Mo3 N1 S5 Se6 Ta3, ultrathin sheet, intermediate pair | DFT (LDA) (remark: doubtful) | E_vac − EF 6.1 eV
orthorhombic EuF3 | optPBE-vdW | maximum local spin moment 5.915 μ_B
B11 TiCu, substitutional Li on the Cu site (Li_{Cu}), substitution level 1/16 | BEEF-vdW | electronic density of states near the Fermi level (within about 0.4 eV) 0.612 states/eV per atom
Cr1 Hf1 Si1 (Pnma), substitutional vanadium on the Hf site, substitution level 1/8 | PET-MAD-S 1.6 (machine-learned potential) | substitution energy 0.8 eV
thoreaulite (Ta2SnO6) | PBEsol0+SOC | cell volume per atom 13 Å³/atom; vs experimental value: Ta2SnO6 (Cc): volume 12.85 Å³/atom (diffraction)
ordered In0.5Ga0.5S0.5Se0.5 (Pmn2_1), (100) slab, 5.8 Å slab | hybrid DFT (HSE06) | computed E_gap 1.2 eV
Cu2 O5 W1 (C2/m), substitutional S on the O site (S_{O}) (4-fold site), substitution level 1/20 | hybrid DFT (HSE06) | substitution energy 1.5 eV
Sn1 V2 (I4/mmm), (101) slab, 15.2 Å slab | HSE12 | computed E_gap 0.0 eV
Br3 K2 Tl1 (Immm), (001) slab, 20.9 Å slab | hybrid DFT (HSE06) | E_vac − E_VBM 5.5 eV
Ga1 P1 (P4_2/mnm), (001) slab, 7.7 Å slab | HSE12 | EA 3.6 eV; vs experimental value: Ga1 P1 (F-43m): electron affinity 4 eV (300 K)
thortveitite-type Sc2Ge2O7, substitutional Pb on the Sc site (Pb_{Sc}), 25% Pb doping | DFT (PBEsol) (remark: doubtful) | total spin magnetic moment of the cell 0.241 μ_B | maximum local spin moment 0.047 μ_B
ordered Ga0.75Al0.25Sb (Amm2), substitutional As on the Sb site (As_{Sb}) (next to 4 Ga), substitution level 1/16 | DFT (r2SCAN) | substitution energy -0.2 eV
Hf3 S2 Se1 Te3 (P31m), neutral Te-site vacancy (V_{Te}), 27-atom host supercell, chemical potentials taken from the elemental phases | rev-vdW-DF2 (remark: doubtful: it includes the strain energy of another functional's geometry) | formation enthalpy 2.8 eV
ordered W0.5Mo0.5S2 (Cm), ultrathin sheet, 1L | GW (G0W0 from r2SCAN) | computed lowest direct band-gap energy E_dir 2.706 eV; vs experimental value: bulk W0.5Mo0.5S2 (alloy, 2H, P63/mmc): smallest direct gap 1.94 eV (80 K, reflectance spectroscopy)
ordered Mg0.5Cd0.5Te (C2/m), neutral Te-site vacancy (V_{Te}) (next to 4 Cd and 2 Mg), 48-atom supercell | DFT (PBEsol) | electronic density of states near the Fermi level (within about 0.4 eV) 0.114 states/eV per atom
VRh2Pt (Ama2), (100) surface, 8.6 Å film | DFT (PBEsol) | E_vac − EF 5.3 eV
Al2 Ca1 O4 (P2_1/m), substitutional Sc on the Ca site (Sc_{Ca}), substitution level 1/4 | r2SCAN+D3(BJ)-ATM | total spin magnetic moment of the cell 1 μ_B | maximum local spin moment 0.591 μ_B
Cu4 Mn1 Te4 (I-42m) | DFT (PBEsol) | cell parameter a 5.834 Å | c lattice constant 11.82 Å
Ga1 In1 O4 Zn1 (R3m), substitutional Hg on the In site (Hg_{In}), substitution level 1/4 | DFT (PBEsol) | substitution energy 4.4 eV
Al1 Mo1 Ni1 Ta1 (F-43m), (110) slab, 10.8 Å slab | DFT (LDA) | E_vac − EF 4.7 eV
ordered Sn0.5Ge0.5 (P6_3mc), (10-10) slab, 11.2-Å-thick slab passivated with hydrogen | DFT (r2SCAN) | computed lowest direct band-gap energy E_dir 0.689 eV
Ag1 Sn1 Y1 (P6_3mc) | DFT (PBEsol) | heat of formation -0.7 eV/atom
ordered TiW0.5Mo0.5Se4 (Imm2), substitutional Cd on the Ti site (Cd_{Ti}), substitution level 1/4 | DFT (LDA) (remark: doubtful: it includes the strain energy of another functional's geometry) | substitution energy 3.2 eV
Sc5Bi4Se (I4/mmm) | hybrid DFT (HSE06) | computed E_gap 0.0 eV
TaPd2 (Fmmm) | DFT (r2SCAN) | cell parameter a 4.743 Å | lattice constant b 4.744 Å | c lattice constant 8.420 Å | density 13.81 g/cm^3 | average nearest-neighbor distance 2.738 Å | average distance between Ta and its 10 nearest neighbours 2.759 Å
C7 Nb2 Ta3 V2 (R3m) | DFT (r2SCAN) | cell parameter a 3.115 Å | c lattice constant 52.81 Å
foordite (SnNb2O6), substitutional Ta on the Nb site (Ta_{Nb}), substitution level 1/8 | hybrid DFT (HSE06) | substitution energy -0.7 eV
C3 Ta1 V1 W1 (P3m1) | hybrid DFT (HSE06) | computed E_gap 0.0 eV
Ca1 Ga5 Sc4 (P4/mmm), (110) slab, 9.5 Å slab | r2SCAN-L | E_vac − EF 3.6 eV
ordered ScHf1.5Zr0.5Zn3 (I4mm) | DFT (PBEsol) | heat of formation -0.3 eV/atom
Ca1 O4 Y1 (Cm), (010) slab, 3.7 Å slab | hybrid DFT (HSE06) (remark: doubtful: it includes the strain energy of another functional's geometry) | E_surf 0.9 J/m^2
Ba1 Bi2 O6 (P-31m) | hybrid DFT (HSE06) | cell volume per atom 17 Å³/atom